{"compound": "copper cobalt tin sulfide (CuCoSnS4)", "space_group": "Imma, no. 74", "method": "BEEF-vdW", "average volume per atom [Å^3/atom]": 18.5}
{"compound": "Ag2 Ge1 S1 Se2", "space_group": "Cmc21, no. 36", "method": "PBEsol", "average volume per atom [Å^3/atom]": 23.7}
{"compound": "B2 S4 Sr1", "space_group": "R-3, no. 148", "method": "PET-MAD-S 1.6 (machine-learned potential)", "average volume per atom [Å^3/atom]": 22.8, "lab value": "volume 21.93 Å³/atom (diffraction)"}
{"compound": "antiperovskite Sc3InN", "space_group": "Pm-3m", "system": "-1.2% biaxial strain in the (111) plane", "method": "PBEsol", "average volume per atom [Å^3/atom]": 17.0, "lab value": "unstrained Sc3InN (Pm-3m): volume 17.60 Å³/atom (diffraction)"}
{"compound": "vanadium sulfide (VS2)", "space_group": "P63mc, no. 186", "method": "BEEF-vdW", "average volume per atom [Å^3/atom]": 18.7}
{"compound": "rock-salt CdTe", "space_group": "Fm-3m", "system": "-0.8% uniaxial strain along [001]", "method": "HSE06", "average volume per atom [Å^3/atom]": 27.9, "lab value": "unstrained CdTe (F-43m): volume 34.01 Å³/atom (diffraction)"}
{"compound": "SnGe", "space_group": "C2/m", "system": "-2.4% biaxial strain in the (010) plane", "method": "PBEsol", "average volume per atom [Å^3/atom]": 21.7}
{"compound": "ruthenium zirconium nitride (RuZr5N5)", "space_group": "C2/m, no. 12", "method": "SevenNet-l3i5 (machine-learned potential)", "average volume per atom [Å^3/atom]": 13.0}
{"compound": "Rb2Ag2ZrSe4", "space_group": "C222", "system": "at 4 GPa", "method": "r²SCAN", "average volume per atom [Å^3/atom]": 26.9}
{"compound": "CuNi7Sn8", "space_group": "P-3m1", "method": "SevenNet-0 (machine-learned potential)", "average volume per atom [Å^3/atom]": 17.6}
{"compound": "C20H20F6O4PS12", "space_group": "P-1, no. 2", "system": "at 1 GPa", "method": "r²SCAN+D3(BJ)", "average volume per atom [Å^3/atom]": 11.0, "lab value": "C20H20F6O4PS12 (P-1) at ambient pressure: volume 12.20 Å³/atom (293 K, diffraction)"}
{"compound": "Hf2Ni3Cu3 intermetallic", "space_group": "R32, no. 155", "method": "MACE-MPA-0 (machine-learned potential)", "average volume per atom [Å^3/atom]": 13.8}
{"compound": "calcium aluminum telluride (CaAl2Te4)", "space_group": "I422, no. 97", "system": "+2% biaxial strain in the (110) plane", "method": "PET-OMAD-S (machine-learned potential)", "average volume per atom [Å^3/atom]": 31.1}
{"compound": "P2 Te3", "space_group": "C2/m, no. 12", "method": "vdW-DF2", "average volume per atom [Å^3/atom]": 30.7}
{"compound": "copper tin telluride (Cu2SnTe3)", "space_group": "Cm, no. 8", "system": "Cm order", "method": "PBEsol", "average volume per atom [Å^3/atom]": 28.1}
{"compound": "PtRuCu2Al6", "space_group": "P3m1", "method": "r²SCAN", "average volume per atom [Å^3/atom]": 15.3}
{"compound": "1T-TaTe2", "space_group": "P-3m1, no. 164", "method": "r²SCAN+rVV10", "average volume per atom [Å^3/atom]": 27.5, "lab value": "TaTe2 (C2/m): volume 26.32 Å³/atom (diffraction)"}
{"compound": "Bi1 Ca2 Cd1 P1", "space_group": "Cmc21, no. 36", "system": "-2.25% uniaxial strain along [100]", "method": "PBEsol", "average volume per atom [Å^3/atom]": 25.9}
{"compound": "magnesium vanadium oxide (Mg5VO6)", "space_group": "C2/m, no. 12", "method": "r²SCAN", "average volume per atom [Å^3/atom]": 9.4}
{"compound": "cesium tantalum selenide (Cs3TaSe4)", "space_group": "I-42m, no. 121", "method": "PBEsol", "average volume per atom [Å^3/atom]": 49.3}
{"compound": "Ti3Fe2Pd", "space_group": "P4/mmm", "method": "MACE-MPA-0 (machine-learned potential)", "average volume per atom [Å^3/atom]": 13.9}
{"compound": "Sc2SiSe", "space_group": "R-3m", "system": "+1.5% uniaxial strain along [11-20]", "method": "r²SCAN", "average volume per atom [Å^3/atom]": 20.9}
{"compound": "BaCuSb", "space_group": "P63/mmc", "method": "r²SCAN", "average volume per atom [Å^3/atom]": 29.4}
{"compound": "Zr4PtCu", "space_group": "I422", "system": "+1% biaxial strain in the (100) plane", "method": "r²SCAN", "average volume per atom [Å^3/atom]": 19.8}
{"compound": "barium lanthanum titanium oxide (BaLaTi2O6)", "space_group": "P4/mmm, no. 123", "method": "PBEsol", "average volume per atom [Å^3/atom]": 12.3}
{"compound": "Pd2Ni2Al", "space_group": "I4/mmm", "method": "r²SCAN", "average volume per atom [Å^3/atom]": 12.9}
{"compound": "V2Ir3Zn", "space_group": "P4/mmm", "method": "PET-MAD-S 1.6 (machine-learned potential)", "average volume per atom [Å^3/atom]": 13.7}
{"compound": "stannite Cu2ZnSiS4", "space_group": "I-42m, no. 121", "method": "HSE06", "average volume per atom [Å^3/atom]": 18.3, "lab value": "Cu2ZnSiS4 (Pmn21): volume 18.26 Å³/atom (296 K, diffraction)"}
{"compound": "Mn2Mo intermetallic", "space_group": "C2/m, no. 12", "method": "PBEsol", "average volume per atom [Å^3/atom]": 12.3}
{"compound": "CrTl", "space_group": "Fd-3m", "method": "r²SCAN+rVV10", "average volume per atom [Å^3/atom]": 21.2}
{"compound": "Hg8Ge", "space_group": "I4/mmm", "method": "vdW-DF3-opt1", "average volume per atom [Å^3/atom]": 23.7}
{"compound": "MnAl12 intermetallic", "space_group": "Im-3, no. 204", "method": "r²SCAN", "average volume per atom [Å^3/atom]": 15.6}